Calculated properties

[LDA] BiInY6O2 in #225, -0.5% uniaxial strain along [110]: density of electronic states g(E) within roughly 0.2 eV on either side of the Fermi level = 0.852 states/eV per atom, energy difference ΔE with respect to the unstrained lattice = 0.143 meV atom⁻¹, axial stress under uniaxial loading (tensile positive) = -0.480 GPa
[SG4] ScIn2Cu3O6 in #12: computed E_g = 1.07 eV
[r²SCAN] Sn2BaS3 in #139: formation energy per atom = -1.03 eV per atom
[r²SCAN] InScHf6N2 in #38: formation energy per atom = -0.84 eV per atom
[r²SCAN] Fe4Y3LaC4 in #107: formation energy per atom = -0.13 eV per atom
[LDA] ZnAl2SnP4 in I-42m (remark: doubtful: it includes the strain energy of another functional's geometry): formation energy per atom = -0.40 eV per atom
[r²SCAN+rVV10] tin telluride (SnTe) in #156: formation energy per atom = -0.20 eV per atom; vs observed: SnTe (Fm-3m): formation enthalpy = -60.67 kJ/mol (298 K, mass spectrometry of the vapour)
[HSE06+D3] InBrCl2 in #1: lowest optical-branch frequency at the BZ center (negative for an imaginary mode) = 59.48 cm^-1
[PBEsol] B2 CoTi, +6.75% shear strain between [001] and [110] (remark: without LO-TO splitting): highest phonon wavenumber at q = 0 (without LO–TO splitting) = 251 cm^-1
[WC] TiZr2Zn in #123: formation energy per atom = -0.12 eV per atom
[r²SCAN] magnesium peroxide (MgO2) in #205, +1.5% uniaxial strain along [001]: volume per atom = 9.5 A^3/atom
[optB86b-vdW] Al2Ga2Te3Se3 in #8: hole conductivity effective mass (directional harmonic mean) = 0.352 m0
[PET-OMAD-S (machine-learned potential)] AlPdTiLi in #216: lowest optical-branch frequency at the BZ center (negative for an imaginary mode) = 196.6 cm^-1, Tr(κ_L)/3 at room temperature = 9.888 W/m·K, lattice thermal conductivity (κ_xx + κ_yy + κ_zz)/3 at room temperature with one isotope per element = 10.37 W/m·K
[SG4] Ta3Pt in Pm-3n: volume per atom = 17.0 A^3/atom
[r²SCAN+rVV10] isoferroplatinum (Pt3Fe), +1.6% biaxial strain in the (001) plane, other dimensions held (remark: not the ground state): density of electronic states g(E) within roughly 0.2 eV on either side of the Fermi level = 0.750 states/eV per atom, mean magnitude of the group velocity on the Fermi surface = 4.133 10⁵ m/s, spin polarization near the Fermi level = -25.76 %, largest atomic spin magnetic moment = 3.547 μ_B; vs observed: unstrained Pt3Fe (Cu3Au type, Pm-3m): ordered moment = 3.3 μB (for Fe, 0 K, saturation moment)
[r²SCAN] TiAlCo2 in P4/mmm: density = 6.515 g/cm^3, average nearest-neighbour interatomic distance = 2.517 Å, average distance from Ti to its 8 nearest neighbors = 2.517 Å, average distance from Al to its 8 nearest neighbors = 2.517 Å